DFT results

formula; space group; experimental value; method; birefringence; refractive index
LiTaO3; Pnma; LiTaO3 (R3c): size of the birefringence = 0.002 (at 632.8 nm), refractive index = 2.18; r2SCANh, of the electrons alone, at long wavelengths; 0.416; 2.087
Al2Ti2SnSi2O13; P312; -; r2SCAN, of the electrons alone, at long wavelengths; 0.186; 1.894
Mg4SnW2O12; R-3; -; r2SCAN, of the electrons alone, at long wavelengths; 0.043; 2.090
ordered Cd0.25Zn0.75Te; P-43m; -; HSEsol, of the electrons alone, at long wavelengths; 0.000; 2.725
CaAgVO4; Pnma; -; r2SCAN, of the electrons alone, at long wavelengths; 0.175; 2.021
WSe2; P63/mmc; size of the birefringence = 1.34 (layered, uniaxial, at 1550 nm, optically negative, spectroscopic ellipsometry), refractive index = 4.5 (at 589 nm, only one index listed); HSE06+D3, of the electrons alone, at long wavelengths; 1.005; 3.494
FeScF5; C2/c; -; HSE06, on the structure from r2SCAN+U, of the electrons alone, at long wavelengths; 0.021; 1.504
SiO2; Cc; size of the birefringence = 0.004 (tridymite (monoclinic), at 589 nm), refractive index = 1.47 (tridymite, at 589 nm, average over directions); r2SCAN, of the electrons alone, at long wavelengths; 0.003; 1.464
BiInO3; R3c; -; r2SCANh, of the electrons alone, at long wavelengths; 0.065; 2.233
hexagonal ZnTiO3; -; -; r2SCANh, of the electrons alone, at long wavelengths; 0.211; 2.225
AgPN2; I-42d; -; HSE06, of the electrons alone, at long wavelengths; 0.047; 2.282
scheelite ZrGeO4; -; -; r2SCAN, of the electrons alone, at long wavelengths; 0.060; 2.132
MoO3; Pmc21; MoO3 (Pnma): refractive index = 2.3; r2SCAN, of the electrons alone, at long wavelengths; 0.568; 2.298
K2NiF4-type Sr2MnO4; -; -; PBEsol+U, on the structure from r2SCAN+U, of the electrons alone, at long wavelengths; 0.276; 2.513
SrGe(BO3)2; R-3; -; r2SCAN, of the electrons alone, at long wavelengths; 0.113; 1.745
LaAl2N3; Cmc21; -; r2SCAN, of the electrons alone, at long wavelengths; 0.099; 2.383
LaO(O2); Cmcm; -; PBEsol, on the structure from r2SCAN+rVV10, of the electrons alone, at long wavelengths; 1.129; 2.958
In2Al3As5; Cmc21; -; r2SCANh, of the electrons alone, at long wavelengths; 0.049; 2.979
Mg3Te2Se2; P21/c; -; HSEsol, of the electrons alone, at long wavelengths; 0.126; 2.391
AcAs; Fm-3m; -; HSE06, of the electrons alone, at long wavelengths; 0.000; 3.557
GeSi2O6; P212121; -; r2SCAN, of the electrons alone, at long wavelengths; 0.011; 1.543
GeWO5; P-1; -; r2SCANh, of the electrons alone, at long wavelengths; 0.098; 2.151
Li4Al2Ti5Nb4O25; Cmc21; -; r2SCAN, of the electrons alone, at long wavelengths; 0.124; 2.120
ordered Cd0.25Zn0.75S; P-43m; -; r2SCAN, of the electrons alone, at long wavelengths; 0.000; 2.337
CsRb2Hf3Ge3TaO16; Cm; -; r2SCANh, of the electrons alone, at long wavelengths; 0.012; 1.575
Mg3MoAs2S2; P63/mmc; -; r2SCAN, of the electrons alone, at long wavelengths; 1.015; 3.416
Sr8Zr3TiGe4O24; Pm-3m; -; PBE0, of the electrons alone, at long wavelengths; 0.000; 2.001
RbLuF4; Pnma; -; r2SCAN, of the electrons alone, at long wavelengths; 0.003; 1.478
CsPr2LuRe2O12; R-3; -; r2SCAN0, of the electrons alone, at long wavelengths; 0.190; 1.711
KBaTiNbO6; Pm; -; r2SCAN, of the electrons alone, at long wavelengths; 0.100; 2.262
CaB2O4(II); -; -; r2SCAN, of the electrons alone, at long wavelengths; 0.084; 1.661
Ca2Ti3O8; R-3m; -; PBE0, of the electrons alone, at long wavelengths; 0.298; 2.031